DFT results

GGA-PBEsol run on CaF6Sb [R-3] finished: heat of formation = -2.82 eV per atom
r²SCAN run on Hg2Mg3SSe2Te2 [Pm] finished: heat of formation = -0.83 eV per atom
TM run on tantalum niobium vanadium nitride (Ta2Nb3V2N7) [P3m1] finished: heat of formation = -1.24 eV per atom
PET-OMat-S (machine-learned potential) run on lanthanum scandium germanide (La2ScGe2) [P4/mbm] finished: heat of formation = -0.79 eV per atom
GGA-PBEsol run on intermetallic Ti2WAl [P4/mmm] finished: heat of formation = -0.29 eV per atom
MACE-MPA-0 (machine-learned potential) run on Cd5SSe3Te [Cm] finished: heat of formation = -0.44 eV per atom
revTPSS run on potassium hafnium hydride (K2HfH6) [P-62m] (remark: doubtful: it includes the strain energy of another functional's geometry) finished: heat of formation = -0.40 eV per atom
r²SCAN run on intermetallic Ag3Sn [P63/mmc] finished: heat of formation = 0.03 eV per atom; vs experiment: Ag3Sn (Pmmn): formation enthalpy -18.8 kJ/mol (extrapolated from measurements at 327 to 427 K, at 298 K, by electromotive force measurements)
MACE-MPA-0 (machine-learned potential) run on intermetallic Sc4Ti2Zn7 [R3m] finished: heat of formation = -0.19 eV per atom
r2SCAN+SOC run on zirconium telluride (Zr5Te6) [P-3m1] (remark: doubtful: it includes the strain energy of another functional's geometry) finished: heat of formation = -1.03 eV per atom
HSE run on intermetallic MgY2 [Cmcm] (remark: doubtful: it includes the strain energy of another functional's geometry) finished: heat of formation = -0.10 eV per atom
MS1 run on intermetallic Ti5VIr6 [Immm] (remark: doubtful: it includes the strain energy of another functional's geometry) finished: heat of formation = -0.89 eV per atom
r²SCAN run on intermetallic VAgAl2 [P4/mmm] finished: heat of formation = -0.16 eV per atom
HSE run on intermetallic MnPt2Cu6 [C2/m] (remark: not the ground state; doubtful: it includes the strain energy of another functional's geometry) finished: heat of formation = -0.22 eV per atom
r²SCAN run on intermetallic Sr3Al2Sn2 [Immm] finished: heat of formation = -0.62 eV per atom
PET-MAD-S 1.6+D3(BJ) (machine-learned potential) run on C2F4LuSc3 [Cm] (remark: doubtful: it relaxed to a cell whose proportions differ from the given one's by over 8%) finished: heat of formation = -2.74 eV per atom
DFT-LDA run on intermetallic NiCu2Sn4 [C2/m] (remark: doubtful: it includes the strain energy of another functional's geometry) finished: heat of formation = -0.12 eV per atom
rev-vdW-DF2 run on Hf3S2Se8Ti2 [C2/m], freestanding sheet, 1 layer (remark: doubtful: it includes the strain energy of another functional's geometry) finished: heat of formation = -1.29 eV per atom
RPA@r2SCAN run on gold indium antimonide (Au4InSb3) [Cm] (remark: doubtful: it includes the strain energy of another functional's geometry) finished: heat of formation = -0.03 eV per atom
GGA-PBEsol run on intermetallic MoIrAl [Imma] finished: heat of formation = -0.35 eV per atom
MACE-MPA-0 (machine-learned potential) run on barium strontium palladium telluride (BaSr3Pd4Te4) [C2] finished: heat of formation = -1.17 eV per atom
PET-OMat-S+D3(BJ) (machine-learned potential) run on SnPt3S4Se4 [Cm], sheet, 1 layer finished: heat of formation = -0.31 eV per atom
MACE-MPA-0 (machine-learned potential) run on Al6CuLi3Ni2Zr6 [P-6] finished: heat of formation = -0.34 eV per atom
r²SCAN run on intermetallic MoNi5 [P-62m] finished: heat of formation = 0.01 eV per atom